Within DFT (PBEsol), O4WZn (space group I41/a, #88) is found to have a lowest zone-center optical phonon frequency (negative if imaginary) of -92.65 1/cm, an orientationally averaged electronic relative permittivity εr,∞ of 5.359, a long-wavelength index of refraction (isotropic average) of 2.315 and a linear birefringence (e-ray index minus o-ray index) of -0.145. In the lab, O4WZn (P2/c) shows a refractive index of 2.19 (single crystal, at 633 nm).
PbCrF6 (space group R-3m) was studied in DFT (PBEsol), where its bulk modulus equals 67 GPa.
Within TM, Au3NbTe4 (space group P-43m) (-3% biaxial strain in the (110) plane, other dimensions held) is found to have an elastic strain energy of 14.62 meV per atom and a mean in-plane stress σ∥ (positive = tensile) of -2.752 GPa.
Within PET-OMat-S+D3(BJ) (machine-learned potential), PtS6Te2 (space group C2/m, #12) is found to have a V/N of 22.7 A^3/atom.
HfMoS3Te (space group P3m1) (+0.8% biaxial strain in the (0001) plane) was studied in r2SCAN+rVV10 (remark: without LO-TO splitting), where its highest-frequency Γ mode without LO–TO splitting equals 387 1/cm.
Within DFT (r2SCAN), BaCl4 (space group P-1) (remark: doubtful) is found to have an average electron effective mass of 2.10 mₑ.
Ta3MoAs4 (space group C2) was studied in DFT (r2SCAN), where its average distance from the Mo site to its 6 nearest neighbors equals 2.594 angstrom.
O2RbSb (space group C2/c, #15) was studied in DD-r2SCANH, where its computed smallest direct gap equals 4.438 eV.
Within DFT (r2SCAN), Al5IrPt4 (space group P4/m, #83) is found to have a cell length a of 7.029 angstrom, a c-axis length of 2.882 angstrom, a calculated density of 12.91 g/cm³ and an average nearest-neighbor distance of 2.624 angstrom.
Within DFT (PBEsol), PbO (space group Imm2) (+1.6% biaxial strain in the (001) plane, other dimensions held) is found to have a computed smallest direct gap of 1.425 eV. Experiment gives unstrained PbO (P4/nmm) a smallest direct gap of 2.84 eV (300 K, optical absorption).
SrCaZnGa (space group F-43m) (on the lattice of SrCaMgGa) was studied in hybrid DFT (HSE06), where its computed band gap equals 0.00 eV.
Cu2Ga3 (space group P-3m1, #164) (ε_[0001] = +0.75%, uniaxial) was studied in PET-OMAD-S (machine-learned potential), where its lowest zone-center optical phonon frequency (negative if imaginary) equals 76.69 1/cm.